Crystal, Space group, System, Theory, Remark, Average volume per atom [A^3/atom], measured
Hf₂TiNbN₄, Pmn2₁, +2% biaxial strain in the (001) plane, PBE, -, 11.3, -
SiGe₁₅, P3m1, -, LDA, -, 21.6, -
CdSnO3, Cm, +1% biaxial strain in the (100) plane, PBE, -, 13.5, -
lanthanum nickel borocarbide, I4/mmm, -, PET-OMat-S (machine-learned potential), -, 11.7, -
Li₄PdCdGa₂, R3m, -, PBE, -, 15.6, -
SrCl2, P42/mnm, -, r2SCAN, doubtful: two programs disagree under PBEsol, 33.6, SrCl2 (Fm-3m): volume = 28.23 Å³/atom (diffraction)
TaNbO5, Pmm2, -, LDA, -, 13.5, -
rutile-type zirconium dioxide, -, -0.75% biaxial strain in the (001) plane, PBEsol, -, 12.6, unstrained ZrO2 (P21/c): volume = 11.88 Å³/atom (diffraction)
B11 ZrAg, P4/nmm, -, PET-MAD-S 1.6 (machine-learned potential), -, 20.1, volume = 19.85 Å³/atom (diffraction)
Al3NAs2, Imm2, -, PET-OMat-S (machine-learned potential), -, 18.2, -
CrNbS4, Cmmm, -, PET-OMat-S (machine-learned potential), -, 19.3, -
1144-type RbCaFe₄As₄, -, -, PBE, -, 19.5, -
CaRu₂ZrO₆, R32, -, PBEsol, -, 10.8, -
WMoSe₄, P6̄m2, +1.5% biaxial strain in the (0001) plane, GFN1-xTB (tight binding), -, 19.9, -
alpha-BiBO, -, +2.25% biaxial strain in the (100) plane, PBE, -, 12.8, unstrained BiB3O6 (C2): volume = 11.13 Å³/atom (diffraction)
nickeline (nickel arsenide), P6₃/mmc, -, PBEsol, -, 13.9, volume = 14.07 Å³/atom (diffraction)
Ge4S2SeTe, Pmmm, -, PBEsol, doubtful, 21.4, -
ilmenite-type MgSnO3, R-3, -, PBEsol, -, 11.3, -
InAlN₂, P3m1, -, CHGNet 0.3.0+D3(BJ) (machine-learned potential), -, 13.0, -
B1 cadmium telluride, -, -, PET-MAD-S 1.6 (machine-learned potential), -, 28.2, CdTe (F-43m): volume = 34.01 Å³/atom (diffraction)
InAl₅N₆, Cm, +1.2% biaxial strain in the (100) plane, PBEsol, -, 11.4, -
manganese(II) telluride, P6₃/mmc, at 3 GPa, PBE, -, 21.7, MnTe (P63/mmc) at ambient pressure: volume = 25.08 Å³/atom (diffraction)
MnFeCoNi, Pmm2, -0.8% biaxial strain in the (001) plane, PBEsol, -, 10.2, -
hexagonal close-packed ruthenium metal, -, -1% biaxial strain in the (0001) plane, LDA, -, 13.0, unstrained Ru (P63/mmc): volume = 13.55 Å³/atom (diffraction)